Ga₂SiS₂(101̄8) slab in P3̄m1, No. 164 / r2SCAN+D4 (remark: may be polar) / γ_surf: 0.78 J m⁻²
Ti₂Se₃S₃ in Pm, No. 6 / r²SCAN / calculated E_gap: 0.44 eV
Lu₂RuAl(110) slab in Fm3̄m, No. 225 / r²SCAN / γ_surf: 1.44 J m⁻²
FrRbS(100) slab in Pnma, No. 62 / HSE06, as a correction to r2SCAN+rVV10 / HSE06-calculated ionization energy (IE): 2.95 eV / HSE06 electron affinity of the most stable surface: 0.13 eV
Pd4Pt2Au3Bi in I4/mmm, (118) surface / r2SCAN+rVV10 / γ_surf: 1.53 J m⁻²
Ba4CaZnSe2O12 in R-3m, (10-11) surface / r²SCAN (remark: may be polar) / γ_surf: 1.05 J m⁻²
Sr₄Ir₆O₁₉ in I23, No. 197 / r²SCAN / maximum local magnetic moment: 0.51 Bohr magnetons / spontaneous magnetization: 0.00 T / magnitude of the spin polarization at the Fermi level: 0.00 % / energy of the lowest non-ferromagnetic order relative to the ferromagnetic state: -19 meV per magnetic atom
V₂W₃O₁₄ in Cm, No. 8 / r2SCAN+D4 / calculated density: 5.60 g/cm3 / formation energy ΔE_cp relative to the most competing phases: 51 meV per atom
Sr2NiWO6 in I4/m / HSE06 / calculated E_gap: 4.31 eV; vs measured: band gap 3.17 eV (powder, diffuse reflectance)
ThHf2Se6 in P-31m / r2SCAN+D4 / calculated density: 6.89 g/cm3 / formation energy ΔE_cp relative to the most competing phases: 73 meV per atom
ZnGaPS in R3m / r²SCAN / formation energy: -0.73 eV/atom
Hf₅Tl₂B₈ in R3̄m, No. 166 / r²SCAN / net magnetic moment μ: 0.00 μ_B/atom
ScPt₉In₄(0001) slab in P6₃/mmc, No. 194 / the study of adsorption in HSE06+D4 (starting from r2SCAN's structures) / H adsorption energy (HSE06+D4): -0.82 eV / S adsorption energy (HSE06+D4): -1.80 eV / hydrogen adsorption energy minus sulfur adsorption energy using HSE06 with the D4 dispersion correction: 0.98 eV
Ba₄Pt₆O₁₉ in I23, No. 197 / r²SCAN / formation energy: -1.33 eV/atom
LaIn₅(BO₃)₆ in P3̄, No. 147 / r²SCAN / calculated E_gap: 3.59 eV
Pt₄Ga₃Ge₅(110) slab in P4̄3m, No. 215 / r²SCAN / γ_surf: 1.05 J m⁻²
Fe₂Sb in P3̄m1, No. 164 / r²SCAN (remark: the magnetic order is undecided) / net magnetic moment μ: 1.84 μ_B/atom
LiBaMgAlGeN₄ in I4̄, No. 82 / PBEsol, at the ground state's structure / predicted Ce³⁺ 5d level position below the host CBM: 0.79 eV
In₃BiTe in P2₁/m, No. 11 / r2SCAN+rVV10 (remark: with most of the surface rearranged) / elongation of the crystal's equilibrium form: 1.08 / flatness of the equilibrium crystal shape: 1.11 / surface area fraction of the dominant form on the equilibrium crystal shape: 15 % / ⟨γ⟩_Wulff: 0.39 J m⁻² / 5 nm particle formation energy: -0.013 eV/atom / ECS sphericity: 0.96
PdReN₂ in P6̄m2, No. 187, rich: N / r²SCAN / surface energy of the most stable facet and termination in the N-rich limit: 2.42 J m⁻²
Hg₂Ti₃Ta₂O₁₃ in C2/c, No. 15, neutral O vacancy / r2SCAN+U / M_tot(with vacancy) − M_tot(pristine): 0.00 Bohr magnetons
ZnSn₂O₅(100) slab in Cmcm, No. 63 / r²SCAN / γ_surf: 0.95 J m⁻²
Cs₄Mo₄(TeO₄)(SO₄)₇ in P3, No. 143 / r2SCAN+U (remark: the magnetic order is undecided) / net magnetic moment μ: 0.25 μ_B/atom
W₃BC in Cmcm, No. 63 / r²SCAN / calculated density: 16.40 g/cm3 / E_coh per atom: 7.69 eV/atom / electronic DOS g(E_F): 0.373 per eV per atom